{"compound": "B2NP", "space_group": "Pmn21", "system": "(100) surface, 10.0 Å film", "method": "MS0", "theoretical VBM–CBM gap [eV]": 1.73}
{"compound": "In₂Rh", "space_group": "Fm3̄m", "system": "(110) surface, 11.1 Å thick", "method": "DFT-HSE06", "theoretical VBM–CBM gap [eV]": 0.00}
{"compound": "CuScY", "space_group": "I4mm", "system": "(110) surface, 11.7 Å thick", "method": "DFT-HSE06", "theoretical VBM–CBM gap [eV]": 0.00}
{"compound": "Hf₂S₃", "space_group": "R3̄", "method": "HISS", "theoretical VBM–CBM gap [eV]": 0.00}
{"compound": "C₂FeY₂", "space_group": "C2/m", "system": "(001) surface, 22.5 Å thick", "method": "HSE12s", "theoretical VBM–CBM gap [eV]": 0.00}
{"compound": "TaCoNi2", "space_group": "I-4m2", "system": "(100) surface, 3.6 Å film", "method": "DFT-HSE06", "theoretical VBM–CBM gap [eV]": 0.00}
{"compound": "Ba₃Bi₄Sc₂", "space_group": "C2/m", "method": "DFT-r2SCAN", "theoretical VBM–CBM gap [eV]": 0.59}
{"compound": "Sc3Ir2Ga4", "system": "(001) film, about 14 Å thick (on the ordered crystal's own axes)", "method": "DFT-HSE06", "theoretical VBM–CBM gap [eV]": 0.00}
{"compound": "Mg2Cd3Se2Te3", "space_group": "Imm2", "system": "(100) surface, 4.5 Å film", "method": "DFT-PBEsol", "theoretical VBM–CBM gap [eV]": 1.92}
{"compound": "FeNiSe₄", "space_group": "P2₁/c", "method": "DFT-HSE06", "theoretical VBM–CBM gap [eV]": 0.00}
{"compound": "PtSrZn", "space_group": "P6̄m2", "system": "(112̄0) surface, 6.5 Å thick", "method": "DFT-HSE06", "theoretical VBM–CBM gap [eV]": 0.00}
{"compound": "AlPdZr₂", "space_group": "P4/mmm", "system": "(110) surface, 6.4 Å thick", "method": "DFT-PBEsol", "theoretical VBM–CBM gap [eV]": 0.00}
{"compound": "BeCdSSe", "space_group": "P3m1", "system": "(112̄0) surface, 17.1 Å thick", "method": "DFT-HSE06", "theoretical VBM–CBM gap [eV]": 2.32}
{"compound": "CdHgSe2", "space_group": "Cm", "system": "(010) surface, 4.3 Å film", "method": "DFT-HSE06", "theoretical VBM–CBM gap [eV]": 2.25}
{"compound": "Cl₆Cs₂Sn", "space_group": "P3̄m1", "method": "DFT-HSE06", "theoretical VBM–CBM gap [eV]": 4.14, "experiment": "Cl6Cs2Sn (cubic vacancy-ordered perovskite, Fm-3m): optical gap 4.4 eV (powder, optical absorption)"}
{"compound": "Ca₂CuO₃", "space_group": "Immm", "method": "DFT (LDA)", "theoretical VBM–CBM gap [eV]": 0.00, "experiment": "band gap 1.7 eV (electron spectroscopy)"}